formula & symmetry & system & experiment & theory & remark & result \\
\hline
Mg6S5Se & C222 & - & - & PBEsol0 & - & calculated band gap 4.82 eV \\
Ba2MgSbO6 & Fm-3m & neutral N interstitial defect (N_i), simulation box of 30 atoms & - & LDA & - & density of states within about 0.4 eV of the Fermi level 0.125 states/eV per atom \\
Rh2Pt5 & C2/m & (001) surface, 6.1 Å film & - & OFR2 & doubtful: it includes the strain energy of another functional's geometry & surface energy 2.30 J/m2 \\
TiCu2 & P6/mmm & Mg substituting for Ti (Mg_Ti), 1-in-9 replacement & - & r²SCAN & - & lattice constant a 4.218 Å; lattice constant c 2.553 Å; mean distance from the doped site to its 14 nearest neighbours 2.737 Å; change in volume per atom 1.143 % \\
Pd5Cu4(101) surface & I4/mmm & 13.4 Å thick film & - & PBEsol & - & surface energy 1.89 J/m2 \\
Nb4BSi & P4/mcc & (101) surface, 5.7 Å film & - & PBEsol & - & density of states within about 0.2 eV of the Fermi level 0.848 states/eV per atom \\
KMgAgS2 & P2/c & neutral S antisite on the Ag site (S_Ag), simulation box of 40 atoms & - & r²SCAN & - & net spin moment of the cell 1 μB; largest spin moment on one atom 0.248 μB \\
CaSO4 & I41/a & neutral Ca vacancy, 24-atom cell & - & PBEsol & - & net spin moment of the cell 2 μB; largest spin moment on one atom 0.184 μB \\
InSbO3(11-20) surface & R3m & 11.9 Å thick film & - & HSE12s & doubtful: the cells may differ in a second way, such as a distortion that only some of them made, so their differences needn't come from the stated change & ionization potential 7.69 eV \\
Rh5Pt2 & I4/mmm & - & - & BLYP & - & calculated band gap 0.00 eV \\
Al2Te5 & I4/m & - & - & HSE06 & - & bulk modulus 15 GPa \\
Pb4Sn3S5Se2 & Cm & neutral S antisite on the Pb site (S_Pb) (site 1 of 4), pure-element reservoirs, 42-atom supercell & - & HSE06 & doubtful: it includes the strain energy of another functional's geometry & formation energy 2.17 eV \\
MgGeO3 & Cm & - & - & PBEsol & doubtful & hole mass (harmonic mean over directions) 3.898 m_e \\
CaSn2S5 & Pmmn & sheet, 2 layers & - & HISS & - & calculated smallest direct gap 2.824 eV; hole mass (harmonic mean over directions) 0.658 m_e \\
La2Cu4AlSn3 & C222 & In substituting for Sn (In_Sn) (4-fold site), 1-in-9 replacement & - & PBEsol & - & density of states within about 0.4 eV of the Fermi level 0.409 states/eV per atom \\
Mg3HgSe4 & Pmn21 & Ag substituting for Hg, 1 in 4 & - & PBEsol & - & substitution energy 1.33 eV \\
Ti6InBi & Amm2 & - & - & mBEEF & - & density of states within about 0.4 eV of the Fermi level 1.224 states/eV per atom \\
BaAuZn2Si(100) surface & I4mm & 6.6 Å thick film & - & r²SCAN & - & work function 3.45 eV \\
ZrTiMoIr & F-43m & Mn substituting for Ti (Mn_Ti), 1-in-8 replacement & - & PET-OMat-S (machine-learned potential) & - & substitution energy 1.42 eV \\
Mg2IrZn2(100) surface & C2/c & 9.1 Å thick film & - & r²SCAN & - & surface energy 1.00 J/m2 \\
In3Ga2P2Sb3(11-20) surface & R3m & 6.5 Å thick film & - & PBEsol & - & electron affinity 4.62 eV \\
ScCu8Sn3 & P3m1 & neutral Cu antisite on the Sn site (Cu_Sn) (next to 12 Cu, 1 Sc and 3 Sn), simulation box of 36 atoms & - & r²SCAN+SOC & - & density of states within about 0.4 eV of the Fermi level 0.317 states/eV per atom \\
Hf3Ta2NbC6 & P3m1 & Ti substituting for Hf (Ti_Hf) (site 2 of 3), 1-in-9 replacement & - & HSE06 & - & substitution energy 0.27 eV \\
TiS3 & P21/m & Fe substituting for Ti (Fe_Ti), 1-in-8 replacement & TiS3 (P21/m): optical gap 1.07 eV (at an unstated temperature, from the photocurrent's spectrum, on interconnected ribbons) & DD-RSH-CAM & - & calculated widest gap near the Fermi level 1.407 eV; calculated gap between filled and empty levels 1.407 eV \\
Ir2Zn2Ga & P4/mbm & neutral Ir-on-Ga antisite, 30-atom cell & - & r²SCAN & - & density of states within about 0.4 eV of the Fermi level 0.311 states/eV per atom \\
Ga4Te2SeS & - & neutral vacant Ga site (Va_Ga) (site 6 of 8) in a sheet, simulation box of 32 atoms & - & r²SCAN+D3(BJ) & doubtful & calculated widest gap near the Fermi level 0.685 eV \\
AlB7N4P4 & Cm & free-standing 2D crystal, 1 layer thick & - & LDA & doubtful: the k-mesh, or the interpolation on it, may be too coarse & work function 5.29 eV \\
Ge3Si5 & P-4m2 & neutral Si vacancy (next to 2 Ge and 2 Si), 32-atom cell & - & r²SCAN & - & calculated gap between filled and empty levels 0.000 eV \\
SrLaAuSTe2(010) surface & Cmcm & 7.2 Å thick film & - & HISS+SOC & - & calculated band gap 1.74 eV \\
Be2GeSiAs4 & I-4 & - & - & vdW-DF-cx & doubtful: it includes the strain energy of another functional's geometry & formation energy -0.18 eV/atom \\
SnSiGe2 & P1 & Sb substituting for Ge (site 8 of 8), 1 in 16 & - & r²SCAN & - & lattice constant a 4.154 Å; lattice constant b 7.246 Å; lattice constant c 13.65 Å; mean distance from the doped site to its 4 nearest neighbours 2.749 Å; change in volume per atom 2.274 % \\
Sr2Cu4GaSn3 & P-4m2 & neutral vacant Sn site (Va_Sn) (5-fold site), pure-element reservoirs, 30-atom supercell & - & PET-MAD-S 1.6 (machine-learned potential) & - & formation energy 1.95 eV \\